[PET-OMAD-S (machine-learned potential)] YScTa₂O₈ in P2: Voigt–Reuss–Hill shear modulus = 46.02 GPa, modulus of elasticity (Hill average) = 122.9 GPa, ω_max(Γ) of the simulation cell = 802.7 cm-1, energy of mixing ΔE_mix (reference states: YTaO₄ and ScTaO₄, both in space group P2/c) = 20.37 meV/atom, isotropic Poisson ratio (VRH) = 0.335, polycrystalline longitudinal elastic wave velocity v_l = 5.085 km s⁻¹
[optB88-vdW] ordered Sc₀.₅In₀.₅N in P-4m2, biaxially strained by +1% in the (001) plane, cell otherwise fixed: calculated direct band gap = 1.907 eV
[GGA-PBE] zinc-blende ZnSe in F-43m, -2% biaxial strain in the (001) plane: volume per atom = 23.2 Å^3/atom [experiment: unstrained ZnSe (F-43m): volume 22.55 Å³/atom (diffraction)]
[r²SCAN] AlB2-type ScB₂: (ρλ)_ab = 9.985 10⁻¹⁶ Ω m², ρ × λ parallel to the c axis = 11.97 10⁻¹⁶ Ω m²
[r²SCAN] WTaC in R3m: electron-phonon resistivity at 300 K = 21.0 μΩ-cm
[GGA-PBE] ordered Ta₀.₅Nb₀.₅W in Pmmm: softest optical mode frequency at q = 0 (negative if unstable) = 138.6 cm-1
[GGA-PBEsol] cubic CdF₂, -1% strain applied along the [001] axis: strain energy per atom = 0.669 meV/atom, σ (uniaxial, tension positive) = -1.450 GPa
[GGA-PBEsol] PtGa in P2₁3: volume per atom = 14.7 Å^3/atom
[MACE-MPA-0 (machine-learned potential)] cubic NbC, biaxially strained by +2% in the (001) plane: volume per atom = 11.8 Å^3/atom [experiment: unstrained NbC (Fm-3m): volume 11.16 Å³/atom (diffraction)]
[GGA-PBEsol] AlSb in F-43m, +5.4% [001]/[110] shear strain: average nearest-neighbour interatomic distance = 2.641 Å, minimum first-shell coordination distance d_min of Sb = 2.641 Å, distance from Sb to its farthest first-shell neighbor = 2.693 Å
[MACE-MPA-0 (machine-learned potential)] cubic Na₂S, biaxially strained by +3% in the (110) plane: strain energy per atom = 8.205 meV/atom, average in-plane stress (tensile positive) = 1.762 GPa
[r²SCAN] Ag in Fm-3m, biaxially strained by -3% in the (001) plane, cell otherwise fixed: (ρλ)_ab = 8.248 10⁻¹⁶ Ω m², ρ × λ parallel to the c axis = 8.194 10⁻¹⁶ Ω m², strain energy per atom = 23.21 meV/atom, average in-plane stress (tensile positive) = -7.873 GPa
[GGA-PBEsol] zinc-blende Si₀.₅Ge₀.₅, biaxially strained by -0.5% in the (001) plane: calculated direct band gap = 1.676 eV
[MACE-MPA-0 (machine-learned potential)] MoTiN₂ in P-6m2: formation energy from the elements = -0.97 eV per atom
[LDA] YAg in Pm-3m, in the YIn lattice: electronic density of states near the Fermi level (within about 0.2 eV) = 0.663 states/eV per atom, average electron speed at the Fermi level = 5.344 10⁵ m/s
[r²SCAN+D3(BJ)] Ta2RuCu in P4mm: volume per atom = 15.1 Å^3/atom